orthorhombic ordered Ta0.5Nb0.5Sb (Imm2) by HSE06 → computed band gap 0.0 eV
cubic Mn-Fe-Ni compound MnFeNi6 (Fm-3m) by r2SCAN → computed band gap 0.0 eV
In2NAs (Pmn21), (100) surface, 5.8 Å film by HSE06 → computed band gap 1.4 eV
(110) 3C-gallium monophosphide surface, 15.6 Å thick film by PBE → computed band gap 1.2 eV [experimental value: bulk GaP (F-43m): band gap 2.2 eV (surface-barrier photoresponse)]
(010) monoclinic Au-Cu-Sn compound AuCu3Sn4 surface (C2/m), 8.5 Å thick film by PBE → computed band gap 0.0 eV
(010) orthorhombic ordered Ge0.5Si0.5O2 surface (Cmmm), 12.4 Å thick film by HSEsol → computed band gap 3.7 eV
monoclinic sodium scandium silver oxide (NaSc2AgO4) (C2/m), (010) surface plane, 4.8 Å thick film by LDA → computed band gap 1.5 eV
tetragonal zinc tin telluride (ZnSnTe2) (P4/mmm) by vdW-DF → computed band gap 0.0 eV
monoclinic ordered In0.8Ga0.2P (Cm) by HSE03 → computed band gap 1.0 eV [experimental value: In0.8Ga0.2P (alloy, F-43m): band gap 1.54 eV (single crystal, 300 K, direct, absorption)]
osmium diantimonide (OsSb2), (100)-oriented slab, slab thickness of about 9 Å by PBEsol → computed band gap 0.0 eV
SiO2 (C2221), (110) surface, 4.3 Å film by HSEsol → computed band gap 7.4 eV [experimental value: bulk SiO2 (quartz, P3121): band gap 9.0 eV (approximate)]
tetragonal Ta2Nb3CN4 (I4/mmm) by PBEsol → computed band gap 0.0 eV
tetragonal thallium monoselenide by HSE06 → computed band gap 0.7 eV [experimental value: band gap 0.74 eV (298 K)]
trigonal Pb3C2Ge (P3m1) by PBE+D3 → computed band gap 0.0 eV
orthorhombic hafnium tin sulfide (HfSnS4) (Imma), (110) surface plane, 10.3 Å thick film by HSE06@PBE → computed band gap 2.0 eV
(11-20) trigonal ordered Si0.5Ge0.5 surface (P3m1), 5.9 Å layer with hydrogen surface passivation by HSE06 → computed band gap 2.2 eV [experimental value: Si0.5Ge0.5 (alloy, amorphous): optical gap 1.43 eV (film, hydrogenated a-Si,Ge:H, about 50 at.% Ge, magnetron sputtered, Tauc plot)]
monoclinic indium orthoniobate (InNbO4) (P2/c), (001) surface plane, 7.8 Å thick film by PBE → computed band gap 2.5 eV
orthorhombic Be2Zn2Se3Te (Pmm2) by PBE+D3(BJ) → computed band gap 1.5 eV
tetragonal Re-Ir compound Re3Ir (I4/mmm) by PBEsol → computed band gap 0.0 eV
orthorhombic indium monochloride (InCl) (Cmcm), (001) surface plane, 20.3 Å thick film by HSE06@PBE → computed band gap 2.1 eV
(001) scheelite-type CaZnF4 surface, 5.5 Å thick film by HSE06@PBE → computed band gap 7.5 eV
monoclinic scandium indium gallium nitride (Sc3InGa2N6) (C2/m) by HSEsol → computed band gap 1.0 eV
(101) tetragonal Y-Ti-Ga compound YTi2Ga4 surface (I4/mmm), 4.2 Å thick film by optB88-vdW → computed band gap 0.0 eV
tetragonal barium calcium tungsten oxide (BaCaW2O8) (I-4) by HSE06@PBE → computed band gap 6.1 eV
(110) B1 barium monotelluride surface, 7.5 Å thick film by HSE06 → computed band gap 1.6 eV
(11-20) rhombohedral perovskite lanthanum gallium oxide surface, 11.1 Å thick film by revPBE+D3(BJ) → computed band gap 2.9 eV [experimental value: bulk LaGaO3 (Pnma): band gap 4.4 eV]
orthorhombic tungsten titanium oxide (WTiO4) (Cmmm), (010) surface plane, 13.7 Å thick film by r2SCAN → computed band gap 0.0 eV
(010) monoclinic Pt-Ag-Cu-Al compound Pt2AgCu4Al3 surface (Cm), 6.3 Å thick film by r2SCAN → computed band gap 0.0 eV
rhombohedral Sb2Se2Te (R3m), nanosheet, number of layers: 1 by HSE06@PBE → computed band gap 1.1 eV
KLaHf2O6 (Imm2), (100) surface, 5.9 Å film by PBE → computed band gap 3.4 eV
(001) rock salt indium mononitride surface, 20.9 Å thick film by PBEsol → computed band gap 0.0 eV [experimental value: bulk InN (phase not stated): band gap 0.7 eV (typical value)]
wolframite-type scandium orthoniobate by PBEsol0 → computed band gap 5.8 eV [experimental value: band gap 4.8 eV (monoclinic wolframite-type, powder, UV-vis diffuse reflectance)]